Calculated properties

According to DFT (r2SCAN), NdNi₂In [Pmma, No. 51] (remark: 4f levels left out) has a calculated band gap of 0.00 eV.
According to hybrid DFT (HSE06), SnWO₄ [Pnna, No. 52] has a calculated least direct gap of 1.95 eV. Experimentally, SnWO4 (β, P213) has an optical gap of 2.91 eV (powder, microcubes).
According to r2SCAN+rVV10, ordered HgTe₀.₈Se₀.₂ [I4̄, No. 82] has a net magnetic moment of 0.00 μB per atom.
At the DFT (r2SCAN) level, SmPd₃S₄ [Pm3̄n, No. 223] shows a volume of 18.9 Å³ per atom.
At the DFT (r2SCAN) level, ScTiO [P4/nmm] shows a bulk modulus of 149 GPa.
At the DFT (r2SCAN) level, La3In5O12 [Ia-3d] shows a volume of 14.9 Å³ per atom.
According to DFT (r2SCAN), LiPd₆Pb [Fm3̄m, No. 225] has a volume of 15.8 Å³ per atom.
At the r2SCAN+rVV10 level, Ca₃Bi₂O [Pbam, No. 55] shows a calculated band gap of 0.00 eV.
At the DFT (r2SCAN) level, Ti₈NH₂ [P3̄m1, No. 164] shows an elongation of the equilibrium shape of 1.04, a flatness of the equilibrium shape of 1, a share of the equilibrium shape on its main form of face of 25 %, a mean surface energy of the equilibrium shape of 1.87 J/m², a formation energy of a 5 nm particle of -0.306 eV per atom and a sphericity of the equilibrium shape of 0.96.
At the DFT (PBEsol) level, CoGaGe2 [Cmcm] shows a bulk modulus of 120 GPa.
At the DFT (r2SCAN) level, Heusler Rh2CuSn [Fm-3m] shows a shear modulus of 72 GPa and a Young's modulus of 194 GPa.
According to DFT (r2SCAN), a ZrAu₃(021) slab [Pmmn, No. 59] has a surface energy of 1.16 J/m².
At the DFT (r2SCAN) level, the chlorine interstitial (Clᵢ) in Sc₃Zr₅N₈ [R3̄m, No. 166] (remark: with one N atom pushed out of its site, with the framework broken) shows a binding energy of one added Cl atom of -5.43 eV.
According to DFT (r2SCAN), NiPt₂ [I4/mmm, No. 139] has a density of 17.91 g/cm³, an energy above competing phases of -9 meV/atom, a cohesive energy of 5.46 eV/atom and a states at Fermi level of 0.75 per eV per atom.
According to DFT (r2SCAN), La₂ZrO₅ [Pnma, No. 62] has a volume of 16.5 Å³ per atom.
At the r2SCAN+U level, Sr2CoNbO6 [Fm-3m] shows a volume of 11.7 Å³ per atom.
According to hybrid DFT (HSE06), Ag₂Cr₃TaS₈ [R3̄m, No. 166] has a calculated band gap of 0.67 eV.
At the DFT (r2SCAN) level, Zn₅In₂S₈ [C2, No. 5] shows a volume of 21.7 Å³ per atom.
At the DFT (r2SCAN) level, Fe3Al4 [I4/mmm] (remark: the magnetic order is undecided) shows a net magnetic moment of 0.60 μB per atom.
At the DFT (r2SCAN) level, HfMn6Si6 [P6/mmm] shows a calculated band gap of 0.00 eV.
According to hybrid DFT (HSE06), scheelite SrWO4 [I41/a] has a least vertical distance from the electrons' band to the next, near its edge, in HSE06, up to 5 eV of 0.00 eV.
According to DFT (r2SCAN), spinel MnSc₂S₄ has a volume of 21.3 Å³ per atom. Experiment gives MnSc2S4 (Fd-3m) a volume of 21.30 Å³/atom (diffraction).
According to r2SCAN+rVV10, Na3GdI6 [P21/c] (remark: the magnetic order is undecided) has a net magnetic moment of 0.70 μB per atom.
At the DFT (r2SCAN) level, PrCuSe2 [P21/c] shows a density of 6.58 g/cm³ and an energy above competing phases of -10 meV/atom.